First-principles data

C (R-3m), started as R-3m (form 1) by r2SCAN+rVV10 (remark: doubtful: it includes the strain energy of another functional's geometry) -> energy relative to the P63/mmc structure 5.81 meV/atom
elemental iron (Fm-3m, No. 225) by SevenNet-l3i5 (machine-learned potential) -> volume 10.7 Å³ per atom [experiment: volume = 11.58 Å³/atom (diffraction)]